{"compound": "trigonal SnTiSe₄", "space_group": "P3m1", "system": "aluminum incorporated on the tin sublattice (Al_Sn), 1 in 4", "method": "r2SCAN+rVV10", "remark": "doubtful: it includes the strain energy of another functional's geometry", "substitution energy E_sub [eV]": -0.81}
{"compound": "tetragonal TaK₂SbO₆", "space_group": "P4/mmm", "system": "nitrogen incorporated on the oxygen sublattice (N_O) (next to 2 Ta), 8.33% N", "method": "optB88-vdW", "calculated occupied-unoccupied gap [eV]": 0.000}
{"compound": "rhombohedral InCuO₂(112̄0) surface", "space_group": "R3m", "system": "3.5 Å film", "method": "vdW-DF-cx", "ionization energy [eV]": 5.13}
{"compound": "hexagonal Nb₂TaN₃", "space_group": "P6̄m2", "system": "ruthenium incorporated on the niobium sublattice (Ru_Nb), 1 in 8", "method": "PBE", "a [Å]": 2.960, "lattice constant c [Å]": 8.615, "avg. dopant–NN distance (6 neighbors) [Å]": 2.322, "change in cell volume per atom [%]": -0.149}
{"compound": "monoclinic Ni₆Pd₃CoFeMn", "space_group": "Pm", "method": "optB88-vdW", "electronic DOS in a window of about ±0.4 eV centered on the Fermi energy [states/eV per atom]": 1.073, "spin polarisation near the Fermi level [%]": -53.14, "highest spin magnetic moment among all atomic sites [Bohr magnetons]": 3.491}
{"compound": "CdZn3O4", "space_group": "Amm2", "method": "PBE", "m_h* (harmonic average over directions) [m0]": 0.256}
{"compound": "PtS2", "space_group": "P-3m1", "system": "sheet, 1 layer", "method": "r2SCAN", "ionization energy [eV]": 6.65}
{"compound": "In2Ga2Se3Te", "space_group": "Pm", "system": "sheet, 1 layer", "method": "r2SCAN+rVV10", "remark": "doubtful: it includes the strain energy of another functional's geometry", "ΔH_f [eV atom⁻¹]": -0.52}
{"compound": "orthorhombic VNb₂ScB₄(010) surface", "space_group": "Amm2", "system": "5.0 Å film", "method": "RPBE", "calculated VBM–CBM gap [eV]": 0.00}
{"compound": "TaP", "space_group": "I41md", "system": "(110) surface, 7.0 Å film", "method": "PET-MAD-S 1.6+D3(BJ) (machine-learned potential)", "surface energy σ [J m⁻²]": 2.75}
{"compound": "orthorhombic AlIn₅As₅P", "space_group": "Pmm2", "method": "PBEsol", "ΔH_f [eV atom⁻¹]": -0.23}
{"compound": "trigonal Ge₂InSbTe₅", "space_group": "P3m1", "system": "bismuth incorporated on the tellurium sublattice (Bi_Te) (site 3 of 5), 1 in 20", "method": "r2SCAN", "electronic DOS in a window of about ±0.4 eV centered on the Fermi energy [states/eV per atom]": 0.266}
{"compound": "Ga3AlN4", "space_group": "Amm2", "system": "neutral Al vacancy, 32-atom cell", "method": "HSE06", "remark": "doubtful: the moment doesn't fit the electron count, so bands are partly filled on this k-mesh", "calculated max. energy gap near E_F [eV]": 1.589, "calculated occupied-unoccupied gap [eV]": 0.000, "net spin magnetic moment per cell [Bohr magnetons]": 2, "highest spin magnetic moment among all atomic sites [Bohr magnetons]": 0.555, "expt.": "Ga3AlN4 (alloy, P63mc): band gap 3.95 eV (film, 106 nm, 300 K, spectroscopic ellipsometry)"}
{"compound": "orthorhombic ordered Ga₀.₅Al₀.₅N(010) surface", "space_group": "Pmc2₁", "system": "5.4 Å film", "method": "PBE0@PBE", "calculated VBM–CBM gap [eV]": 4.28}
{"compound": "orthorhombic ZnRuB₄(110) surface", "space_group": "Pmm2", "system": "9.8 Å film", "method": "PBEsol", "remark": "doubtful: it includes the strain energy of another functional's geometry", "surface energy σ [J m⁻²]": 1.62}
{"compound": "Ag2P2Te5S", "space_group": "C2", "method": "PET-OMat-S (machine-learned potential)", "remark": "doubtful: it relaxed to a cell whose proportions differ from the given one's by over 8%", "shear modulus (VRH average) [GPa]": 5.93, "VRH Young's modulus [GPa]": 16.31, "Γ-point frequency of the computational cell's topmost phonon branch [1/cm]": 451.4, "energy relative to the composition-weighted average of AgPS₃ and AgPTe₃ in their C2/m forms [meV per atom]": -1.064, "Poisson's ratio from the Hill-averaged bulk and shear moduli": 0.376, "longitudinal acoustic velocity (polycrystalline average) [km s⁻¹]": 2.341}
{"compound": "cubic SnSe₂(001) surface", "space_group": "Fd3̄m", "system": "5.5 Å film", "method": "PBE", "electron affinity [eV]": 4.87, "expt.": "SnSe2 (P-3m1): electron affinity 5.18 eV (n-type)"}
{"compound": "B2SbP", "space_group": "P-4m2", "method": "PBEsol", "calculated VBM–CBM gap [eV]": 0.47}
{"compound": "Ru3Cu", "space_group": "P-6m2", "system": "(11-20) surface, 4.1 Å film", "method": "PBE", "work function [eV]": 4.36}
{"compound": "As2Te3", "system": "Si substituting for As (6-fold site) in a sheet, 1 in 12", "method": "PET-OMat-S+D3(BJ) (machine-learned potential)", "substitution energy E_sub [eV]": 0.08}
{"compound": "trigonal ordered GaSe₀.₅S₀.₅", "space_group": "P3m1", "system": "2D sheet, 1 layer", "method": "PBE+D3(BJ)", "average nearest-neighbour interatomic distance [Å]": 2.420, "vertical distance between the top and bottom atoms [Å]": 4.750, "a [Å]": 3.692}
{"compound": "orthorhombic ordered LiTa₀.₅Nb₀.₅O₃", "space_group": "Amm2", "method": "PBEsol", "remark": "doubtful", "effective mass of electrons [m0]": 2.51}
{"compound": "orthorhombic NiMnF₄", "space_group": "Cmmm", "method": "revPBE", "highest spin magnetic moment among all atomic sites [Bohr magnetons]": 4.495}
{"compound": "rock salt InN", "space_group": "Fm3̄m", "system": "neutral antisite indium on the nitrogen sublattice (In_N), 32-atom cell, In-rich", "method": "PBEsol", "formation energy [eV]": 7.17}